[HSEsol] triclinic Cs8Ge7Se32Sm8Ti (No. 1) (remark: 4f levels left out): calculated band gap with spin-orbit coupling = 2.48 eV
[DFT-HSE06] monoclinic NaSr8Cu15O16 (sodium strontium copper oxide) (No. 12): calculated band gap with spin-orbit coupling = 3.25 eV, density = 5.38 g/cm³, energy above competing phases = 18 meV/atom
[HSE06 (with r2SCAN's spin-orbit coupling added)] triclinic BiZn2VO6 (bismuth zinc vanadium oxide) (No. 2), gap: HSE06, wavelength: 589, thickness: 500: calculated band gap with spin-orbit coupling = 4.02 eV, calculated excess of the least direct gap over the band gap with spin-orbit coupling = 0.03 eV [measured: band gap = 2.4 eV (powder, diffuse reflectance)]
[HSEsol] cubic Tl24Mg3BeCl32 (thallium magnesium beryllium chloride) (No. 221): calculated band gap with spin-orbit coupling = 3.04 eV, density = 5.20 g/cm³, energy above competing phases = 42 meV/atom
[DFT-HSE06] monoclinic LaLu15Zr16O56 (lanthanum lutetium zirconium oxide) (No. 5): calculated band gap with spin-orbit coupling = 5.74 eV
[r2SCAN's bands with HSE06+D3's correction to the gap (with spin-orbit coupling)] rhombohedral GaAlSb2 (gallium aluminum antimonide) (No. 160), temperature: 300, carriers: holes, doping: 19: calculated band gap with spin-orbit coupling = 1.00 eV
[r2SCANh] tetragonal BeCu16Ge8S32Zn7 (No. 111): calculated band gap with spin-orbit coupling = 1.52 eV, density = 4.37 g/cm³, energy above competing phases = 6 meV/atom
[DFT-r2SCAN] MgPt7(SO4)8 (P-1): calculated band gap with spin-orbit coupling = 2.14 eV
[DFT-HSE06] GeMo31S64 (P-6m2): calculated band gap with spin-orbit coupling = 0.41 eV
[r2SCANh] monoclinic In7La24O48Sb (No. 8): calculated band gap with spin-orbit coupling = 3.18 eV, density = 6.33 g/cm³, energy above competing phases = 40 meV/atom
[DFT-HSE06] trigonal Ba24GeO72Pt3Ti20 (No. 156): calculated band gap with spin-orbit coupling = 3.36 eV
[DFT-HSE06] Zr7SnO16 (P1): calculated band gap with spin-orbit coupling = 5.37 eV
[r2SCANh] trigonal GeO48Pt7Sr8Te8 (No. 149): calculated band gap with spin-orbit coupling = 3.71 eV, density = 6.47 g/cm³, energy above competing phases = 1 meV/atom
[DFT-HSE06] monoclinic BiLu31O64 (No. 8): calculated band gap with spin-orbit coupling = 4.46 eV
[DFT-HSE06] monoclinic Zn12ZrTi23O60 (zinc zirconium titanium oxide) (No. 8): calculated band gap with spin-orbit coupling = 4.54 eV
[r2SCANh] monoclinic GeMg16O32Ti7 (No. 5): calculated band gap with spin-orbit coupling = 4.99 eV, density = 3.67 g/cm³, energy above competing phases = 10 meV/atom